First-principles data

[TM] RbKNa2Se2 (space group P4mm): mean atomic volume = 29.2 Å3/atom
[GGA-PBEsol] Ge2BiAsTe5 (space group Cm): mean atomic volume = 29.4 Å3/atom
[SCAN] Cr1 Ru1 Ta2 (space group P4/mmm, No. 123): mean atomic volume = 14.9 Å3/atom
[HSE03] Mo1 Pt1 Ti4 (space group P4/mmm, No. 123): mean atomic volume = 15.9 Å3/atom
[r²SCAN] Bi2 Ce1 Li3 (space group P-3m1, No. 164): mean atomic volume = 24.2 Å3/atom; vs expt.: volume 23.63 Å³/atom (200 K, diffraction)
[r2SCAN+SOC] Al1 Ge1 Si1 Ti2 (space group Imm2, No. 44): mean atomic volume = 15.4 Å3/atom
[MACE-MPA-0 (machine-learned potential)] Al3 Co1 Ge2 Nb3 (space group P-62m, No. 189): mean atomic volume = 15.3 Å3/atom
[PET-OMat-S (machine-learned potential)] Al1 Cu1 In4 Se8 (space group P-42m, No. 111): mean atomic volume = 28.5 Å3/atom